First-principles data

Q: What does PET-OMAD-S (machine-learned potential) give for orthorhombic Ta2TiWSi4 (Pmm2)?
A: The formation energy is -0.4 eV per atom.

Task: estimate the DFT-PBEsol result for alpha-Zr2N2S (ε_[0001] = -0.8%, uniaxial).
Answer: volume 14 Å³ per atom
Experiment gives unstrained Zr2N2S (P-3m1) a volume of 14.43 Å³/atom (diffraction).